DFT results

| formula | symmetry | system | functional | result | experiment |
|---|---|---|---|---|---|
| BaSrS2O8 | P-3m1 | - | SevenNet-0 (machine-learned potential) | lowest zone-center optical phonon frequency (negative if imaginary) -34.18 1/cm | - |
| β-MoB | Cmcm | -0.8% axial strain in the [010] direction | PET-MAD-S 1.6 (machine-learned potential) | atomic volume 10.3 Å³ per atom | unstrained MoB (I41/amd): volume 10.23 Å³/atom (diffraction) |